formula, symmetry, method, result, experiment
cubic LiGdPb6, Fm-3m, DFT-r2SCAN, net spin moment 0.00 Bohr magnetons per atom, -
ScVO4, Cmcm, "PBEsol, Reuss's bound at 300 K", "BR (300 K, PBEsol) 80.5 GPa", "ScVO4 (zircon, I41/amd): bulk modulus = 178 GPa (300 K, high-pressure powder XRD)"
orthorhombic Ti2Al, Cmmm, DFT-r2SCAN, mass per unit volume 4.08 g/cm^3; formation energy with respect to competing phases 42 meV per atom; E_coh per atom 4.62 eV per atom; DOS at EF 0.75 per eV per atom, -
Ta2CoC MAX phase, -, DFT-r2SCAN, E_f -0.30 eV per atom, -